Computed values

rhombohedral N₂W (R3̄m)
functional: HSE06 hybrid DFT
atomic volume: 9.6 A^3/atom

orthorhombic Al₂GaPd₃Zr₃ (Amm2)
functional: MACE-MPA-0 (machine-learned potential)
remark: doubtful: it relaxed to a cell whose proportions differ from the given one's by over 8%
atomic volume: 17.9 A^3/atom

cubic FeNi (Pm3̄m)
functional: DFT-LDA
atomic volume: 10.6 A^3/atom
expt.: FeNi (P4/mmm): volume = 11.49 Å³/atom (diffraction)

triclinic AgMnO₅P (P1̄)
functional: MACE-MPA-0 (machine-learned potential)
atomic volume: 12.1 A^3/atom